Calculated properties

Formula	Space group	Case	Functional	Result	measured
NiCu2O3	P4_2/mmc	+2.4% uniaxial strain along [110], other dimensions held	DFT (LDA)	calculated band gap 0.0 eV	-
post-perovskite MgNaF3	-	started as Cmc21	DFT-PBEsol	formation energy -3.2 eV/atom	MgNaF3 (Pnma): formation enthalpy = -1702 kJ/mol (powder, 298 K, precipitation calorimetry)
hcp Ti	-	-	PET-OMat-S (machine-learned potential)	shear modulus (Hill average) 60.14 GPa; Young's modulus (Hill average) 152.1 GPa; elastic constant C11 196.0 GPa; elastic constant C12 45.69 GPa; elastic constant C13 71.55 GPa; elastic constant C33 202.3 GPa	shear modulus = 42 GPa (293 K), Young's modulus = 105 GPa (α, commercially pure), C11 = 162.4 GPa (single crystal), C12 = 92 GPa (hcp, single crystal, 298 K), C13 = 69 GPa (α, hexagonal close-packed, single crystal, 298 K, adiabatic), C33 = 180.7 GPa (single crystal, 300 K)
Cd2CuMn	P4/mmm	-2.4% biaxial strain in the (001) plane	DFT-PBE	lattice constant a 3.021 Å; lattice constant c 7.525 Å; density 8.300 g/cm³; mean distance to the nearest neighbour 2.819 Å; shortest distance from Mn to its first shell of neighbours 2.904 Å; longest distance from Mn to its first shell of neighbours 3.021 Å	-